{"formula": "Th2S2SeH2", "sg": "R-3m", "xc": "rVV10", "volume [Å³/atom]": 21}
{"formula": "orthorhombic VO2 (vanadium dioxide)", "sg": "Cmcm", "xc": "SevenNet-0 (machine-learned potential)", "volume [Å³/atom]": 13, "lab value": "VO2 (P21/c): volume = 9.84 Å³/atom (diffraction)"}
{"formula": "MgCu2SiS2Te2", "sg": "Fmm2", "xc": "HSE12", "volume [Å³/atom]": 23}
{"formula": "orthorhombic ScZrGe4", "sg": "Amm2", "xc": "PET-MAD-S 1.6 (machine-learned potential)", "volume [Å³/atom]": 18}
{"formula": "tetragonal YFeB", "sg": "P4/nmm", "xc": "DFT (PBEsol)", "volume [Å³/atom]": 16}
{"formula": "tetragonal Cs3Ag2Cl3I2", "sg": "I4/mmm", "xc": "DFT (PBEsol)", "volume [Å³/atom]": 39}
{"formula": "GaMoO4F", "sg": "P4/nmm", "xc": "PET-MAD-S 1.6 (machine-learned potential)", "volume [Å³/atom]": 13}
{"formula": "monoclinic Mg2Ac2Ge2IBr", "sg": "P2/m", "xc": "rev-vdW-DF2", "volume [Å³/atom]": 32}
{"formula": "Ti4Mn2Rh4Au2AlGa3", "sg": "Fmm2", "xc": "DFT (PBEsol)", "volume [Å³/atom]": 14}
{"formula": "orthorhombic Co5Cu2", "sg": "Immm", "xc": "EAM (force field)", "volume [Å³/atom]": 11}
{"formula": "triclinic NiTa2F12", "sg": "P-1", "xc": "rVV10", "volume [Å³/atom]": 14}
{"formula": "trigonal LaAu2AgAl2", "sg": "P-3m1", "xc": "r2SCAN meta-GGA", "volume [Å³/atom]": 21}
{"formula": "tetragonal CaPdIn6", "sg": "P4/mmm", "xc": "DFT (PBEsol)", "volume [Å³/atom]": 25}
{"formula": "HfPdAgAl", "sg": "F-43m", "xc": "DFT (PBEsol)", "volume [Å³/atom]": 17}
{"formula": "Nb4Co3", "sg": "P6/mmm", "xc": "SOGGA", "volume [Å³/atom]": 14}
{"formula": "monoclinic Hg8S6TeSe", "sg": "Cm", "xc": "HSE06 hybrid DFT", "volume [Å³/atom]": 27}